Simulation summary

La2SnBr2 [R-3m, no. 166] (biaxial ε∥ = -2%, (0001) plane) was studied in HSE06+D3, where its volume equals 35 Å³/atom.

Mg5PbSSe5 [R3, no. 146] was studied in PBEsol, where its volume equals 27 Å³/atom.

Within PET-MAD-S 1.6 (machine-learned potential), NbRh [P4/mmm, no. 123] is found to have a volume of 16 Å³/atom. In the lab, NbRh (P4/mmm) shows a volume of 15.38 Å³/atom (diffraction).

Co8BC3 [C2/m, no. 12] (FM ordering) was studied in r2SCAN (remark: doubtful), where its volume equals 9 Å³/atom.